Compound & Symmetry & Case & Theory & Remark & Net magnetic moment [μB per atom] & expt. \\
\hline
MnPdGe & P-62m & - & WC & - & 1.09 & saturation moment per atom = 1.167 μB (powder, 6 K, saturation magnetization) \\
CdI2-type iron(II) iodide & - & 2D slab, 3L & PBEsol & - & 1.33 & - \\
Co$_{2}$AgCu$_{2}$ (001) & C2/m & d$_{slab}$ = 4.3 Å & RPBE & - & 0.79 & - \\
MnFePtNi (11-20) & R3m & d$_{slab}$ = 8.0 Å & r2SCAN & not the ground state & 1.94 & - \\
FeSb (iron monoantimonide) & P6$_{3}$/mmc & (10-10) face, d$_{slab}$ = 6.8 Å & PBE & - & 1.01 & - \\
Co$_{2}$Cu (100) & C2/m & d$_{slab}$ = 9.0 Å & LDA & - & 1.01 & - \\
BeCo & Pm-3m & - & LDA & - & 0.11 & - \\
Heusler Ni2MnSn & Fm-3m & (110) surface, 8.6 Å film & WC & - & 1.11 & - \\
RuAg$_{2}$ (111) & Fm-3m & d$_{slab}$ = 14.4 Å & PBE & - & 0.67 & - \\
Co2AlFe & P4/mmm & - & PBE & - & 1.22 & Co2AlFe (L2_1, Fm-3m): saturation moment per atom = 1.23 μB \\
CeNiAs & P6$_{3}$/mmc & - & r2SCAN & - & 0.32 & - \\
VO$_{2}$ (vanadium dioxide) & - & thin (100)-oriented layer, approximately 11 Å thick, with Se on the outermost O sites & PBE & - & 0.32 & - \\
orthorhombic manganese phosphide (001) & - & d$_{slab}$ = 8.8 Å & MS2 & - & 0.93 & - \\
Li2MnCoAs2 & P-4m2 & - & LDA & doubtful & 0.19 & - \\
CoSi$_{2}$ (cobalt disilicide) & - & thin (110)-oriented layer, approximately 10 Å thick, with Ni on the outermost Co sites & PBEsol & - & 0.04 & - \\
α-titanium tribromide & - & 2D slab, 1 monolayer & LDA & - & 0.25 & - \\